{"compound": "Mg2Cd3HgSe6", "space_group": "P3m1", "method": "mBEEF", "effective mass of electrons [mₑ]": 0.12}
{"compound": "Mg6La4CdAg", "space_group": "Fmm2", "method": "HSE06 hybrid DFT", "mean atomic volume [Å3/atom]": 28}
{"compound": "gold monosulfide", "space_group": "C2/m", "system": "(100) plane strained biaxially by -1.5%", "method": "HSE06+D3", "maximum first-shell bond length around gold [Å]": 2.346, "strain perpendicular to the (100) plane [%]": 1.964}
{"compound": "In2BP3", "space_group": "I-4m2", "system": "ε_[001] = +1.5%, uniaxial", "method": "HSE06 hybrid DFT", "calculated E_g (direct) [eV]": 1.100}
{"compound": "TiCuZn", "space_group": "P63/mmc", "method": "HSE06 hybrid DFT", "remark": "doubtful: it includes the strain energy of another functional's geometry", "enthalpy of formation [eV per atom]": -0.1}
{"compound": "Ca2Cu2PAs", "space_group": "P-6m2", "system": "ε_[1-100] = -1.6%, uniaxial", "method": "MACE-MPA-0 (machine-learned potential)", "mean atomic volume [Å3/atom]": 19}
{"compound": "SnCd4Se5", "space_group": "I-4", "system": "+3% biaxial strain in the (001) plane, other dimensions held", "method": "r2SCAN+rVV10+SOC", "strain energy per atom [meV per atom]": 15.95, "mean in-plane normal stress in the tension-positive convention [GPa]": 2.673}
{"compound": "W2C", "space_group": "P-31m", "method": "r2SCAN meta-GGA", "DOS within ~0.2 eV of E_F [states/eV per atom]": 0.536}
{"compound": "GaAlB2P4", "space_group": "Amm2", "method": "GGA-PBEsol", "bulk modulus K [GPa]": 117}
{"compound": "WAlO4", "space_group": "Cmmm", "system": "(001) plane strained biaxially by +2%", "method": "PET-OMAD-S (machine-learned potential)", "remark": "without LO-TO splitting", "maximum zone-center phonon frequency (no LO-TO splitting) [cm⁻¹]": 817}
{"compound": "RuPtNiAl3", "space_group": "P4mm", "method": "r2SCAN+rVV10", "ρ_0λ along c [10⁻¹⁶ Ω m²]": 33.05}
{"compound": "NaAg3Cl3Br", "space_group": "P4/mmm", "method": "PET-MAD-S 1.6 (machine-learned potential)", "bulk modulus K [GPa]": 41}
{"compound": "CaSnSe2", "space_group": "P4/mmm", "method": "SevenNet-l3i5 (machine-learned potential)", "enthalpy of formation [eV per atom]": -1.2}
{"compound": "rubidium hexafluoroplatinate(IV)", "space_group": "Fm-3m", "method": "GGA-PBEsol", "remark": "without LO-TO splitting", "maximum zone-center phonon frequency (no LO-TO splitting) [cm⁻¹]": 578}
{"compound": "ZnPd2Cu", "space_group": "Fm-3m", "method": "r2SCAN meta-GGA", "mean atomic volume [Å3/atom]": 14}
{"compound": "Rh2CdGa3", "space_group": "Fmmm", "method": "PBEsol+DMFT", "highest long-lived on-site d-electron moment in the paramagnetic (PM) phase [Bohr magnetons]": 0.029, "maximum short-time (τ = 0) d-shell moment [Bohr magnetons]": 1.143, "quasiparticle mass enhancement factor m*/m_b": 1.050}
{"compound": "MoIn4", "space_group": "Im-3m", "method": "HSE06 hybrid DFT", "wavenumber of the lowest-lying optical phonon at the Brillouin zone centre (negative if imaginary) [cm⁻¹]": 34.57}
{"compound": "Ti2Cd", "space_group": "I4/mmm", "system": "with the lattice vectors of Ti2Ir", "method": "GGA-PBEsol", "DOS within ~0.2 eV of E_F [states/eV per atom]": 0.971, "mean carrier speed at the Fermi energy [10⁵ m/s]": 2.868}
{"compound": "MgNb2O6", "space_group": "P21/c", "method": "r2SCAN+D3(BJ)", "remark": "doubtful: it includes the strain energy of another functional's geometry", "enthalpy of formation [eV per atom]": -2.9, "lab value": "MgNb2O6 (Pbcn): formation enthalpy -2576 kJ/mol (powder, DSC heat of reaction of MgO with Nb2O5)"}
{"compound": "iron diarsenide", "space_group": "Pnnm", "system": "pressurized to 4 GPa", "method": "HSEsol", "remark": "doubtful: the k-points may have missed a band edge, or a crossing of bands", "calculated E_g (direct) [eV]": 1.730}
{"compound": "Rb2BaSrI6", "space_group": "R3", "method": "r2SCAN+D4", "average high-frequency dielectric constant": 2.872, "long-wavelength index of refraction (isotropic average)": 1.695, "extraordinary minus ordinary refractive index": -0.005}
{"compound": "Al2NP", "space_group": "P3m1", "system": "+1% (0001) biaxial strain, out-of-plane dimension fixed", "method": "BLYP", "remark": "doubtful: the gap is so narrow that the bands may be crossed or inverted", "calculated band gap [eV]": 0.1}
{"compound": "TaWSe3Te", "space_group": "P3m1", "system": "(0001) plane strained biaxially by +1.5%", "method": "HSE06 hybrid DFT", "DOS within ~0.2 eV of E_F [states/eV per atom]": 0.376}
{"compound": "Sc2Te", "space_group": "I4/mmm", "system": "-1.5% biaxial strain in the (001) plane", "method": "GGA-PBEsol", "mean atomic volume [Å3/atom]": 21}
{"compound": "Ti2Ge", "space_group": "P-62m", "method": "GGA-PBEsol", "ρ(300 K) [μΩ cm]": 34}
{"compound": "Pt5Au", "space_group": "P4/mmm", "method": "GGA-PBEsol", "ρ_0λ along c [10⁻¹⁶ Ω m²]": 8.278}
{"compound": "LaZnGa", "space_group": "P63/mmc", "method": "HSE06 hybrid DFT", "wavenumber of the lowest-lying optical phonon at the Brillouin zone centre (negative if imaginary) [cm⁻¹]": -123.0}
{"compound": "CsYCdBr6", "space_group": "P312", "method": "r2SCAN+SOC", "calculated band gap [eV]": 3.9}
{"compound": "In2Ga4PAs5", "space_group": "P3m1", "method": "SevenNet-l3i5+D3(BJ) (machine-learned potential)", "enthalpy of formation [eV per atom]": -0.2}
{"compound": "Sc2GeMoO8", "space_group": "I-4", "method": "GGA-PBEsol", "effective mass of electrons [mₑ]": 2.22}
{"compound": "FeCo4Pd", "space_group": "P3m1", "method": "GGA-PBEsol", "net magnetic moment μ [μB/atom]": 1.5}
{"compound": "NbV3Au2", "space_group": "P-1", "method": "r2SCAN meta-GGA", "mean atomic volume [Å3/atom]": 15}